We ran r2SCAN on tetragonal CdHg<sub>4</sub>Se<sub>4</sub>Te in I-4m2 and found that its length of lattice vector a is 4.433 Å, its unit cell dimension c is 31.09 Å, its density is 7.383 g/cm³ and its ⟨d<sub>NN</sub>⟩ is 2.693 Å.
We ran HSE06 on orthorhombic SrCaMgPAs in Cmc2<sub>1</sub> (at 1.5 GPa) and found that its length of lattice vector a is 4.285 Å, its unit-cell edge length b is 16.51 Å, its unit cell dimension c is 7.122 Å, its density is 3.401 g/cm³, its ⟨d<sub>NN</sub>⟩ is 2.736 Å and its smallest first-neighbour distance of strontium is 3.053 Å.
We ran r2SCAN on La2Y2PSbBi2 in P2/m and found that its length of lattice vector a is 7.762 Å, its unit-cell edge length b is 4.437 Å, its unit cell dimension c is 7.786 Å, its density is 6.752 g/cm³, its ⟨d<sub>NN</sub>⟩ is 3.105 Å and its cell angle beta (conventional cell) is 109.7 °.
When LiF in Fm-3m is calculated with HSE06, the length of lattice vector a is 4.011 Å, the density is 2.670 g/cm³, the ⟨d<sub>NN</sub>⟩ is 2.005 Å and the mean Li–neighbor distance (6 nearest neighbors) is 2.005 Å. As measured, it has a = 4.03 Å (rock-salt) and a density of 2.64 g/cm³ (cubic, 298 K).
When trigonal Al<sub>5</sub>InAs<sub>6</sub> in P-31m (-2% uniaxial strain along [1-100]) is calculated with r2SCAN, the length of lattice vector a is 6.504 Å, the unit cell dimension c is 6.090 Å, the density is 5.130 g/cm³, the ⟨d<sub>NN</sub>⟩ is 2.623 Å, the smallest first-neighbour distance of aluminum is 2.593 Å and the first-shell Al bond distance (max.) is 2.718 Å.
We ran r2SCAN on orthorhombic W<sub>2</sub>Mo in Cmmm and found that its length of lattice vector a is 4.473 Å, its unit-cell edge length b is 13.42 Å, its unit cell dimension c is 3.162 Å, its density is 16.23 g/cm³ and its ⟨d<sub>NN</sub>⟩ is 2.737 Å.
When orthorhombic SnSi<sub>2</sub>CGe<sub>2</sub> in Imm2 is calculated with r2SCAN, the length of lattice vector a is 3.690 Å, the unit-cell edge length b is 3.827 Å, the unit cell dimension c is 16.33 Å, the density is 4.784 g/cm³ and the ⟨d<sub>NN</sub>⟩ is 2.242 Å.
We ran r2SCAN on PbB2HfSe6 in R-3 and found that its length of lattice vector a is 6.489 Å, its unit cell dimension c is 20.81 Å, its density is 5.784 g/cm³, its ⟨d<sub>NN</sub>⟩ is 2.134 Å and its mean B–neighbor distance (3 nearest neighbors) is 1.950 Å.
When orthorhombic Ti<sub>4</sub>ZnCoN<sub>2</sub> in Amm2 is calculated with PBEsol, the length of lattice vector a is 4.143 Å, the unit-cell edge length b is 2.923 Å, the unit cell dimension c is 15.50 Å, the density is 6.085 g/cm³, the ⟨d<sub>NN</sub>⟩ is 2.148 Å and the smallest first-neighbour distance of titanium is 2.017 Å.
When AlN in R3m (-0.8% uniaxial strain along [0001]) is calculated with r2SCAN, the length of lattice vector a is 3.098 Å, the unit cell dimension c is 37.35 Å, the density is 3.289 g/cm³, the ⟨d<sub>NN</sub>⟩ is 1.884 Å, the smallest first-neighbour distance of nitrogen is 1.879 Å and the first-shell N bond distance (max.) is 1.891 Å. As measured, unstrained AlN (cph, P63mc) has a density of 3.27 g/cm³ (from lattice parameter).
We ran HSE06 on trigonal ScInWO<sub>6</sub> in P-31c and found that its length of lattice vector a is 5.214 Å, its unit cell dimension c is 9.100 Å, its density is 6.815 g/cm³ and its ⟨d<sub>NN</sub>⟩ is 1.961 Å.
We ran r2SCAN on tetragonal BaBe<sub>2</sub>P<sub>2</sub> in I4/mmm and found that its length of lattice vector a is 3.750 Å, its unit cell dimension c is 12.87 Å, its density is 3.988 g/cm³ and its ⟨d<sub>NN</sub>⟩ is 2.459 Å.
We ran r2SCAN on tetragonal indium monotelluride in I4/mcm and found that its length of lattice vector a is 8.599 Å, its unit cell dimension c is 7.208 Å, its density is 6.042 g/cm³, its ⟨d<sub>NN</sub>⟩ is 3.024 Å and its mean Te–neighbor distance (2 nearest neighbors) is 2.830 Å. Experiment gives it a = 8.444, c = 7.136 Å and a density of 6.29 g/cm³ (tetragonal).
We ran r2SCAN on tetragonal W<sub>2</sub>SiP in P4mm and found that its length of lattice vector a is 3.150 Å, its unit cell dimension c is 5.598 Å, its density is 12.76 g/cm³ and its ⟨d<sub>NN</sub>⟩ is 2.506 Å.
When beta-Si3N4 in P63/m is calculated with HSE06, the length of lattice vector a is 7.599 Å, the unit cell dimension c is 2.903 Å, the density is 3.209 g/cm³, the ⟨d<sub>NN</sub>⟩ is 1.730 Å, the smallest first-neighbour distance of silicon is 1.728 Å and the first-shell Si bond distance (max.) is 1.734 Å. Experimentally, Si3N4 (P63/m) has a = 7.606, c = 2.909 Å (β) and a density of 3.1 g/cm³ (β, ceramic, hot-pressed).
We ran r2SCAN on rhombohedral CaIn<sub>2</sub>P<sub>2</sub> in R-3m and found that its length of lattice vector a is 4.053 Å, its unit cell dimension c is 26.22 Å, its density is 4.429 g/cm³ and its ⟨d<sub>NN</sub>⟩ is 2.686 Å.
We ran HSE06 on Zn2GeSiSb3As in P1 and found that its length of lattice vector a is 5.987 Å, its unit-cell edge length b is 6.014 Å, its unit cell dimension c is 7.237 Å, its density is 5.253 g/cm³ and its ⟨d<sub>NN</sub>⟩ is 2.498 Å.
We ran r2SCAN on monoclinic SrInClBr<sub>2</sub> in P2<sub>1</sub>/m (-2.4% biaxial strain in the (001) plane) and found that its length of lattice vector a is 7.536 Å, its unit-cell edge length b is 4.601 Å, its unit cell dimension c is 9.726 Å, its density is 3.919 g/cm³, its ⟨d<sub>NN</sub>⟩ is 3.023 Å and its smallest first-neighbour distance of strontium is 2.918 Å.
When CsKBrI in R3m is calculated with r2SCAN, the length of lattice vector a is 5.055 Å, the unit cell dimension c is 25.24 Å, the density is 3.378 g/cm³, the ⟨d<sub>NN</sub>⟩ is 3.498 Å and the mean Br–neighbor distance (6 nearest neighbors) is 3.521 Å.
We ran r2SCAN on monoclinic SrZnInCd<sub>2</sub> in C2 and found that its length of lattice vector a is 6.490 Å, its unit-cell edge length b is 11.97 Å, its unit cell dimension c is 4.568 Å, its density is 6.520 g/cm³, its ⟨d<sub>NN</sub>⟩ is 2.850 Å and its mean Cd–neighbor distance (4 nearest neighbors) is 2.846 Å.
When rhombohedral WSTe in R3m is calculated with r2SCAN+D3(BJ), the length of lattice vector a is 3.347 Å, the unit cell dimension c is 19.83 Å, the density is 8.895 g/cm³, the ⟨d<sub>NN</sub>⟩ is 2.522 Å, the smallest first-neighbour distance of sulfur is 2.428 Å and the first-shell S bond distance (max.) is 2.428 Å.
We ran r2SCAN+D3(BJ) on Bi2Sb2S3Se3 in R3m and found that its length of lattice vector a is 4.016 Å, its unit cell dimension c is 57.12 Å, its density is 6.212 g/cm³ and its ⟨d<sub>NN</sub>⟩ is 2.781 Å.
We ran r2SCAN+D3(BJ) on monoclinic CdSbO<sub>2</sub>F in P2<sub>1</sub>/m (+1% biaxial strain in the (100) plane) and found that its length of lattice vector a is 5.188 Å, its unit-cell edge length b is 3.982 Å, its unit cell dimension c is 7.489 Å, its density is 6.155 g/cm³, its ⟨d<sub>NN</sub>⟩ is 2.054 Å and its smallest first-neighbour distance of oxygen is 1.960 Å.
We ran r2SCAN on monoclinic Sn<sub>2</sub>Ge<sub>3</sub>Si<sub>3</sub> in Pm and found that its length of lattice vector a is 5.813 Å, its unit-cell edge length b is 4.099 Å, its unit cell dimension c is 8.195 Å, its density is 4.588 g/cm³, its ⟨d<sub>NN</sub>⟩ is 2.463 Å and its cell angle beta (conventional cell) is 90.17 °.